Computed values

[revTPSS] SnGe₂Si₅ (P3m1, #156), (0001)-plane biaxial strain: +1.6%: DOS near EF (about ±0.2 eV) = 0.118 states/eV per atom, total energy per atom referenced to zero strain = 1.458 meV atom⁻¹, half-trace of the in-plane stress tensor (compression negative) = 2.701 GPa
[DFT-r2SCAN] Ga3Te4 (Fd-3m): unit-cell parameter a = 11.73 Å, ρ = 5.924 g/cm^3, average nearest-neighbour interatomic distance = 2.725 Å
[PET-MAD-S 1.6 (machine-learned potential)] TiNiSi₂ (P4/mmm, #123), uniaxial strain ε = +1.6% along [001]: V/N = 12.6 Å^3/atom
[DFT-PBE] WMoGeSi₃ (Amm2, #38), uniaxial strain ε = -2.25% along [010]: unit-cell parameter a = 4.615 Å, lattice constant b = 4.496 Å, unit-cell edge length c = 8.001 Å, ρ = 8.735 g/cm^3, average nearest-neighbour interatomic distance = 2.600 Å, minimum first-shell distance around Ge = 2.614 Å
[r²SCAN+rVV10] cubic BaPbO₃: V/N = 15.9 Å^3/atom; vs observed: BaPbO3 (C2/m): volume 15.47 Å³/atom (diffraction)
[DFT-PBEsol] Ta₂Si₄C₅ (R3̄m, #166): DOS near EF (about ±0.4 eV) = 0.179 states/eV per atom
[DFT-PBE] eta-Cu₂In: DOS near EF (about ±0.2 eV) = 0.215 states/eV per atom
[DFT-r2SCAN] Pb2FeNbO6 (P4/mmm), +1.5% biaxial strain in the (100) plane: net spin moment = 0.48 μB/atom
[non-SCC DFTB+LJ (tight binding)] SiC₇ (P4̄3m, #215), (001) biaxial strain, ε∥ = +2%, ε⊥ = 0: total energy per atom referenced to zero strain = 13.75 meV atom⁻¹, half-trace of the in-plane stress tensor (compression negative) = 14.41 GPa
[DFT-PBEsol] ScInN₂ (P4/mmm, #123) (remark: without LO-TO splitting): top zone-centre optical mode = 507 cm^-1
[PET-MAD-S 1.6 (machine-learned potential)] MgAgAs-type HfNiSn, uniaxially strained by -4.5% along [111], zero transverse strain (remark: without LO-TO splitting): top zone-centre optical mode = 270 cm^-1
[DFT-PBE] NaInO2 (R-3m): V/N = 12.9 Å^3/atom
[DFT-HSE06] WMoSe₄, two-dimensional (2D) nanosheet: ionization potential (IP) = 5.61 eV
[r²SCAN+rVV10] orthorhombic CrB, uniaxial strain ε = +2% along [010]: DOS near EF (about ±0.2 eV) = 0.617 states/eV per atom, mean magnitude of the group velocity on the Fermi surface = 3.559 10⁵ m/s, total energy per atom referenced to zero strain = 5.588 meV atom⁻¹, axial stress under uniaxial loading (tensile positive) = 10.70 GPa
[DFT-PBEsol] Mn₂FeCo (P4/mmm, #123): net spin moment = 1.74 μB/atom
[PBE+D4] InGa₃N₄ (P3m1, #156), uniaxially strained by -3% along [0001], zero transverse strain: calculated energy band gap = 0.91 eV; vs observed: In0.25Ga0.75N (alloy, wurtzite, P63mc): band gap 2.71 eV (film, spectroscopic ellipsometry)
[PBE0] Hg2SeTe (P-4m2) (remark: doubtful: the k-mesh, or the interpolation on it, may be too coarse): calculated energy band gap = 0.00 eV
[MACE-MPA-0 (machine-learned potential)] GaAl₃N₄ (P3m1, #156): V/N = 10.9 Å^3/atom
[DFT-PBEsol] MnFeCoSn (F4̄3m, #216) (remark: doubtful): ρ = 9.387 g/cm^3
[DFT-PBE] HfPd₅ (F4̄3m, #216): ρ = 11.95 g/cm^3, average nearest-neighbour interatomic distance = 2.740 Å, unit-cell parameter a = 7.338 Å, mean first-shell distance at the Pd site = 2.787 Å
[DFT (LDA)] RuFeTe4 (P2/m), +2% uniaxial strain along [010], other dimensions held (remark: doubtful: the gap is so narrow that the bands may be crossed or inverted): calculated energy band gap = 0.06 eV
[PET-MAD-S 1.6 (machine-learned potential)] Y₅Sb₃ (P6₃/mcm, #193), uniaxial strain ε = -1% along [11̄00]: total energy per atom referenced to zero strain = 1.005 meV atom⁻¹, axial stress under uniaxial loading (tensile positive) = -1.158 GPa
[rigid-ion Morse (force field)] SrCaZr2O6 (Imm2) (remark: without LO-TO splitting): top zone-centre optical mode = 928 cm^-1
[MACE-MPA-0 (machine-learned potential)] Hf₂VRh (P4/mmm, #123): G_VRH = 62.81 GPa, Young's modulus (Voigt–Reuss–Hill average) = 164.9 GPa, elastic tensor component C11 = 240.6 GPa, elastic tensor component C12 = 101.5 GPa, elastic tensor component C13 = 95.33 GPa, elastic tensor component C33 = 258.5 GPa